First-principles data

At the r²SCAN level, orthorhombic MoCr5AlGa (Pmm2, No. 25) (+2.4% equibiaxial strain in (001), other strain components zero) shows a calculated energy band gap of 0.00 eV.

According to GGA-PBEsol, trigonal MgCo2Zn3Si2 (P3m1, No. 156) (at the lattice parameters of MgRh2Zn3Si2) has a density of electronic states g(E) within roughly 0.2 eV on either side of the Fermi level of 0.363 states/eV per atom.

At the PET-OMAD-S (machine-learned potential) level, orthorhombic WIrO4 (Cmmm, No. 65) (+1% equibiaxial strain in (100), other strain components zero) shows an E_strain of 4.306 meV atom⁻¹ and a direction-averaged in-plane stress σip (positive for tension) of 6.076 GPa.

At the r²SCAN level, trigonal Co4In3Ni3 (P3m1, No. 156) (at the lattice parameters of Co4Pd3Ni3) shows a ⟨dNN⟩ of 2.420 Å and a mean bond length between the In site and its 12 nearest neighbours of 2.741 Å.

According to SCAN+rVV10, monoclinic molybdenum diarsenide (C2/m, No. 12) ((001) biaxial strain, ε = +2.4%) has a density of electronic states g(E) within roughly 0.2 eV on either side of the Fermi level of 0.400 states/eV per atom.

At the TASK level, trigonal Mg2TiS4 (P-3m1, No. 164) shows an effective mass of electrons of 0.75 mₑ.

According to r²SCAN, monoclinic Y4SnSbS2 (P2/m, No. 10) has a Debye temperature from elastic wave velocities of 319.7 K.

According to PET-OMat-S (machine-learned potential), AgTaO3 (Pm-3m) (on the lattice of KTaO3) has a bulk modulus K of 186 GPa.

At the HSE level, hexagonal NaNbS2 (P-6m2, No. 187) shows a volume of 17.7 Å³/atom. In experiments on NaNbS2 (P63/mmc), the volume is 17.81 Å³/atom (diffraction).

At the M08-SO level, triclinic C16H11N3 (P-1, No. 2) shows a calculated energy band gap of 4.81 eV.

According to SevenNet-0 (machine-learned potential), tetragonal cesium tellurate (I4/mmm, No. 139) (remark: doubtful: it relaxed to a cell whose proportions differ from the given one's by over 8%; without LO-TO splitting) has a highest-frequency Γ mode without LO–TO splitting of 661 cm⁻¹.

According to r²SCAN, a sheet of TiSSe has a calculated energy band gap of 0.00 eV.